- GaCuI4 [I-4, tetragonal]: PBEsol lowest optical phonon at the zone centre (negative if imaginary) 36.49 cm⁻¹, lattice thermal conductivity across the c axis at 300 K 0.362 W/(m K)
- Ga2InB2P5 [R3m, rhombohedral]: BEEF-vdW volume 18.2 Å³ per atom
- NiCo2W [P4/mmm, tetragonal]: PBEsol formation energy -0.07 eV per atom
- GaIn3N4 [R3m, rhombohedral]: r2SCAN formation energy -0.17 eV per atom
- PtPd5Ta4 [Cmmm, orthorhombic]: vdW-DF2 formation energy -0.34 eV per atom
- TlK2RbBr4 [P2/m, monoclinic]: RS-DDH+SOC calculated smallest direct gap 5.766 eV
- Ga5P3As2 [Cm, monoclinic]: LDA calculated band gap 1.12 eV; vs expt.: GaAs0.4P0.6 (alloy, F-43m): band gap = 2.1 eV (300 K)
- AlInMn2 [P4/mmm, tetragonal]: PBEsol magnetic moment 1.20 μB per atom
- Zn2InMg [Cmmm, orthorhombic]: HSE06 (remark: doubtful: it includes the strain energy of another functional's geometry) formation energy 0.03 eV per atom
- Nb2BaNaO6 [P4/mmm, tetragonal]: HSE06 calculated band gap 0.00 eV
- Sr2AlVO6 [Fm-3m]: MS2 (remark: doubtful) hole mass (harmonic mean over directions) 1.079 m_e
- Zn2HgMgSe4 [P-4m2, tetragonal]: HISS electron effective mass 0.14 electron masses